Calculated properties

A P-for-N substitution (next to 1 Ga and 3 In) in AsGaInN (space group Cm, monoclinic) (1 in 8) was studied in r²SCAN, where its lattice parameter along the a axis equals 14.01 Å, its b-axis lattice constant equals 3.778 Å, its length of lattice vector c equals 6.605 Å, its average distance from the impurity site to the 4 nearest atoms equals 2.464 Å and its lattice volume change on a per-atom basis equals 3.361 %.

Within r²SCAN, a vanadium-for-Sn substitution in stannite-type Cu2HgSnTe4 (1 in 4) is found to have a ΔE_sub of -0.02 eV.

Within HSE06, the (100) surface plane of barium cobalt silicide BaCoSi2 (space group Pmmn, orthorhombic) (3.9 Å film) is found to have an electronic DOS in a window of about ±0.2 eV centered on the Fermi energy of 0.488 states/eV per atom.

The (001) surface plane of Ca3RhCu intermetallic (space group Pmmn, orthorhombic) (12.9 Å film) was studied in rVV10 (remark: doubtful: it includes the strain energy of another functional's geometry), where its surface energy per unit area equals 0.69 J m-2.

The (100) surface plane of scandium indium chromium fluoride ScInCrF6 (space group C2, monoclinic) (11.6 Å film) was studied in TASK, where its magnetization M equals 0.44 μB per atom.

A Ti-for-Sc substitution in ScPt2Zn3 intermetallic (space group P6/mmm, hexagonal) (1 in 6) was studied in PBEsol, where its electronic DOS in a window of about ±0.4 eV centered on the Fermi energy equals 0.497 states/eV per atom, its spin polarisation of the electronic states near the Fermi level equals -0.23 % and its largest on-site spin moment equals 0.219 μB.

In experiments on Ni3Al (Pm-3m), the ordered moment is 0.075 μB (cubic Cu3Au type (L1_2), for Ni, magnetisation). Within SCAN+rVV10, γ′-trinickel aluminide (space group Pm-3m, cubic) is found to have an electronic DOS in a window of about ±0.4 eV centered on the Fermi energy of 0.578 states/eV per atom, a spin polarisation of the electronic states near the Fermi level of -48.81 % and a largest on-site spin moment of 0.338 μB.

Within LDA, CaRu4Sn6 intermetallic (space group I-42m, tetragonal) (remark: doubtful: it includes the strain energy of another functional's geometry) is found to have a formation enthalpy of -0.24 eV per atom.

A Cd-for-Hg substitution in FHHgO (space group P212121, orthorhombic) (1 in 8) was studied in LDA (remark: doubtful: it includes the strain energy of another functional's geometry), where its ΔE_sub equals -1.76 eV.

Within HISS, Co4NbSi4TaTi2 (space group Pmm2, orthorhombic) is found to have a calculated VBM–CBM gap of 0.00 eV.

VCo4Ni intermetallic (space group C2/m, monoclinic) was studied in PBEsol (remark: doubtful), where its volume equals 10.5 Å³ per atom.

Within r2SCAN+rVV10, the (100) surface plane of indium gallium antimonide In2Ga3Sb5 (space group I-4m2, tetragonal) (4.4 Å film) (remark: doubtful: it includes the strain energy of another functional's geometry) is found to have a surface energy per unit area of 0.52 J m-2.

Within r2SCAN+rVV10, a neutral Tl vacancy in Tl2SeI4 (space group I4/mmm) (28-atom cell) is found to have a calculated widest gap in the density of states around EF of 1.346 eV and a calculated occupied-unoccupied gap of 0.000 eV.

Within r²SCAN, As4In5P(100) (space group I4/mmm, tetragonal) (7.9 Å film) is found to have a mean nearest-neighbour distance of 2.689 Å, a film thickness (nucleus to nucleus) of 6.399 Å and a shortest interatomic distance of 2.598 Å.

A neutral vacancy on the Cu sublattice (site 5 of 7) in Cu14ZnSn intermetallic (space group Amm2, orthorhombic) (48-atom cell, from the pure elements) was studied in PBEsol, where its E_form equals 1.38 eV.

The (110) surface plane of Fe2NiGa intermetallic (space group F-43m, cubic) (6.0 Å film) was studied in r²SCAN, where its mean nearest-neighbour distance equals 2.435 Å, its film thickness (nucleus to nucleus) equals 4.326 Å and its shortest interatomic distance equals 2.398 Å.

Within PBEsol+D3, an Au-for-Hg substitution in lithium mercury tin telluride Li2HgSnTe4 (space group I-42m, tetragonal) (1 in 4) (remark: doubtful: it includes the strain energy of another functional's geometry) is found to have a ΔE_sub of 0.97 eV.

Within r²SCAN, Cd substituting for Al (site 2 of 2) in Sc12InAl3 (space group P4/mmm) (1 in 6) is found to have a ΔE_sub of 0.47 eV.

A neutral Zr vacancy in ZrRuAl (space group P31m) (27-atom cell) was studied in rev-vdW-DF2, where its electronic DOS in a window of about ±0.4 eV centered on the Fermi energy equals 0.655 states/eV per atom.

Within LDA (VWN), TiAl2Cu2 intermetallic (space group R-3m, rhombohedral) is found to have an electronic DOS in a window of about ±0.4 eV centered on the Fermi energy of 0.674 states/eV per atom.

Within MS-PBEl, a neutral vanadium-on-Pd antisite (site 4 of 5) in VPd14Al intermetallic (space group P4/mmm, tetragonal) (32-atom cell, from the pure elements) (remark: doubtful: it includes the strain energy of another functional's geometry) is found to have an E_form of -0.90 eV.

cadmium pyroniobate (space group C2/m, monoclinic) was studied in LDA, where its calculated VBM–CBM gap equals 3.16 eV.

the iron antimonide Fe2Sb3 (space group R-3c, rhombohedral) was studied in HSE06, where its electronic DOS in a window of about ±0.2 eV centered on the Fermi energy equals 0.279 states/eV per atom, its spin polarisation of the electronic states near the Fermi level equals 22.86 % and its largest on-site spin moment equals 2.076 μB.

TaMn5 intermetallic (space group Cmmm, orthorhombic) was studied in PBEsol, where its volume equals 11.9 Å³ per atom.

In experiments on bulk TaNi2Al (Heusler, Fm-3m), the band gap is 0 eV (a metal, no gap). The (110) surface plane of TaNi2Al intermetallic (space group Fm-3m, cubic) (6.3 Å film) was studied in HSEsol+SOC, where its calculated VBM–CBM gap equals 0.00 eV.

Within PBEsol+D3(BJ), the neutral P self-interstitial in wurtzite boron phosphide (space group P63mc, hexagonal) (36-atom cell, B-rich) (remark: doubtful: it includes the strain energy of another functional's geometry) is found to have an E_form of 7.83 eV.

Within r2SCAN+rVV10, the (010) surface plane of manganese zirconium tungsten oxide Mn2ZrWO8 (space group Cmmm, orthorhombic) (3.5 Å film) (remark: not the ground state) is found to have a largest on-site spin moment of 3.432 μB.

ScAlN2 (space group P4mm) was studied in HSE06, where its calculated widest gap in the density of states around EF equals 1.330 eV and its calculated occupied-unoccupied gap equals 1.330 eV.

Within MACE-MPA-0 (machine-learned potential), a Ni-for-Co substitution in L21 Co2MnSn (1 in 16) is found to have a ΔE_sub of -0.08 eV.

Within SOGGA, Sc2Co3In intermetallic (space group P63/mmc, hexagonal) (remark: doubtful) is found to have a magnetization M of 0.33 μB per atom.

Within HSE06, a neutral Al interstitial in Ba3AlN3 (space group P63/m) (42-atom cell, from the pure elements) (remark: doubtful: it includes the strain energy of another functional's geometry) is found to have an E_form of -0.16 eV.

Within mBEEF, Ca4ZrPd5 (space group P4/mmm) (remark: doubtful) is found to have an electronic DOS in a window of about ±0.2 eV centered on the Fermi energy of 0.380 states/eV per atom.